First-principles data

1. scandium tantalum niobium germanide Sc2TaNbGe2, thin (001)-oriented layer, ~15 Å thick, outermost Sc replaced by Ti: PBEsol+SOC calculated band gap 0.0 eV
2. Ni4Au2Cu3 in C2/m: HSE06 calculated band gap 0.0 eV
3. Pd-Cu-Zn compound PdCu5Zn6 in #65, (010) face, 5.7 Å thin film: HISS calculated band gap 0.0 eV
4. YSi (yttrium monosilicide) in #63: HISS+SOC calculated band gap 0.0 eV
5. IrSb2 in P21/c: HSE06 calculated band gap 0.8 eV; vs experimental value: band gap 0.98 eV (polycrystal, from high-temperature transport measurements)
6. Ta-Cr compound Ta7Cr6 in #166, (10-11) face, 12.6 Å thin film: HSE06 calculated band gap 0.0 eV
7. (010) α-hafnium diantimonide surface, 3.7 Å thin film: r2SCAN+SOC calculated band gap 0.0 eV
8. yttrium scandium antimonide YScSb2 in #59, (100) face, 8.4 Å thin film: MGGAC calculated band gap 0.0 eV
9. Fe-Co-Ni compound FeCoNi3 in #107, (110) face, 3.5 Å thin film: HISS calculated band gap 0.0 eV
10. In4Se3S in #6, atomically thin sheet, thickness 1 layer: LDA calculated band gap 1.4 eV
11. uranium bismuth telluride UBiTe in #129, (001) face, 8.9 Å thin film: HSE06 calculated band gap 0.0 eV
12. Cu4MnTeSe3 in #8: HSE06 calculated band gap 0.0 eV
13. CaRu2BSn2 in #123: rSCAN calculated band gap 0.0 eV
14. Sc-Co-In compound Sc3CoIn in #194: HSE06 calculated band gap 0.0 eV
15. PdNiCu4 in P4/mmm, (101) surface, 10.2 Å film: HSE06 calculated band gap 0.0 eV
16. copper platinum antimonide CuPtSb in #216, (110) face, 8.6 Å thin film: AM05 calculated band gap 0.0 eV
17. Sn2SSe in #26, atomically thin sheet, thickness 1 layer: GLLB-SC calculated band gap 2.3 eV
18. CaPtGa2, (010) film, about 10 Å thick, with Eu for the outermost Ca: HISS calculated band gap 0.0 eV
19. yttrium scandium indium carbide YSc2InC in #123: HSEsol calculated band gap 0.0 eV
20. MoW2Ge3Si3 in #38: PBEsol calculated band gap 0.0 eV
21. Cr-Fe-Pd compound CrFe2Pd8 in #12, (001) face, 11.6 Å thin film: HSE06 (remark: not the ground state) calculated band gap 0.0 eV
22. Ca3PdIn3Sn2 in P-62m, (10-10) surface, 19.6 Å film: PBEsol calculated band gap 0.0 eV
23. Lu2CAt2 in #164: r2SCAN+D3(BJ) calculated band gap 0.3 eV
24. HfGeO4 (hafnium germanate) in #113, (100) face, 9.2 Å thin film: HSE06 calculated band gap 4.9 eV
25. Rb3Cd2Cl7 in I4/mmm: HSE06 calculated band gap 3.9 eV
26. Y-Pd-Au-In compound YPdAuIn in #216, (110) face, 4.8 Å thin film: HSE06 calculated band gap 0.0 eV
27. Sc-Ir-Zn compound Sc5IrZn4 in #123, (110) face, 9.3 Å thin film: PBEsol calculated band gap 0.0 eV
28. (311) L12 CrPt3 surface, 4.7 Å thin film: HISS calculated band gap 0.0 eV
29. (11-20) Ti4BiN2S surface in #187, 4.8 Å thin film: BEEF-vdW calculated band gap 0.0 eV
30. (11-20) KBiSeTe surface in #160, 6.6 Å thin film: r²SCAN calculated band gap 1.2 eV
31. RbBiF6 (rubidium hexafluorobismuthate) in #148: r2SCAN+SOC calculated band gap 3.9 eV
32. Pt-Zn compound PtZn3, thin (100)-oriented layer, ~8 Å thick, outermost Pt replaced by Ni: HSE06 calculated band gap 0.0 eV